Simulation summary

Nb1 Rh5 Ti6 (Immm), compare: mixture; PBEsol; GGA-PBEsol atomic volume: 14.66 A^3/atom; PBEsol formation energy: -0.685 eV/atom
Zr3AlC2 MAX phase, compare: mixture; PBEsol; GGA-PBEsol atomic volume: 15.63 A^3/atom; PBEsol formation energy: -0.803 eV/atom
Ca1 Cu6 Ge2 (P4/mmm), compare: mixture; PBEsol; GGA-PBEsol atomic volume: 14.48 A^3/atom; PBEsol formation energy: -0.184 eV/atom
B1 Ta4 Te8 (Pbam), compare: elements; PBEsol; GGA-PBEsol atomic volume: 25.92 A^3/atom; PBEsol formation energy: -0.432 eV/atom [expt.: volume 25.30 Å³/atom (diffraction)]
Ca1 O4 Rh2 (Pnma), compare: elements; PBEsol; GGA-PBEsol atomic volume: 10.64 A^3/atom; PBEsol formation energy: -1.496 eV/atom [expt.: volume 10.48 Å³/atom (diffraction)]
Mo1 Sc2 (P4/nmm), compare: elements; PBEsol; GGA-PBEsol atomic volume: 20.41 A^3/atom; PBEsol formation energy: 0.024 eV/atom; highest PBEsol on-site magnetic moment: 0.00 μ_B
C1 N3 Sc8 (R-3m), compare: mixture; PBEsol; GGA-PBEsol atomic volume: 15.90 A^3/atom; PBEsol formation energy: -1.182 eV/atom